When Li2SiF6 (space group P321, trigonal) is calculated with r2SCAN, the electronic permittivity is 1.94.
When AgMg2InS4 (space group Pmn21, orthorhombic) (temperature: 300, bands: hse06, carriers: holes, doping: 19) is calculated with phonons at Γ and the response to a field (r2SCAN), the static permittivity, as AMSET was given it is 7.4 and the polar phonon's effective energy is 41 meV.
We ran r2SCAN on the (210) surface of ErPtSi (space group Pnma) and found that its work function is 3.91 eV.
When ThGe (space group Fm-3m, cubic) is calculated with r2SCAN+rVV10, the energy of formation is -0.90 eV per atom.
When Cs2KLuCl6 (space group Fm-3m, cubic) is calculated with HSE06, the calculated least direct gap is 6.67 eV.
When Cr3Si-type Mo3Al is calculated with r2SCAN, the density is 8.64 g/cm³, the energy above competing phases is -128 meV/atom, the cohesive energy is 5.38 eV/atom and the states at Fermi level is 0.43 per eV per atom. In experiments on it, the density is 8.2 g/cm³.
When ScOBr (space group C2/m, monoclinic) is calculated with r2SCAN+D4, the volume is 19.8 Å³ per atom. As measured, ScOBr (Pmmn) has a volume of 20.36 Å³/atom (293 K, diffraction).
We ran PBE on La3In (space group P63/mmc, hexagonal) and found that its calculated band gap is 0.00 eV. Experiment gives La3In (Pm-3m) a band gap of 0 eV (a metal, no gap).
We ran r2SCAN on a (101)-oriented surface of SmPtSi (space group I41md, tetragonal) and found that its surface energy is 1.48 J/m².
When Heusler ScPd2Al (space group Fm-3m, cubic) is calculated with PBEsol, at 300 K with vibrations, the volume at 300 K with vibrations by PBEsol is 15.87 Å³ per atom.
When fluorite-type NbH2 (space group Fm-3m) is calculated with linear response in r2SCAN, the electron-phonon coupling λ is 0.45.
When YOBr (space group C2/m, monoclinic) is calculated with r2SCAN+D4, the density-of-states mass of the electrons is 3.90 mₑ, the electrons' least distance to the next band, among the states near their edge is 0.03 eV, the electron mass in the lightest direction is 1.10 mₑ, the electron mass in the heaviest direction is 6.99 mₑ, the electrons' distance to the next band at their edge is 0.14 eV and the density-of-states mass of the holes is 3.82 mₑ.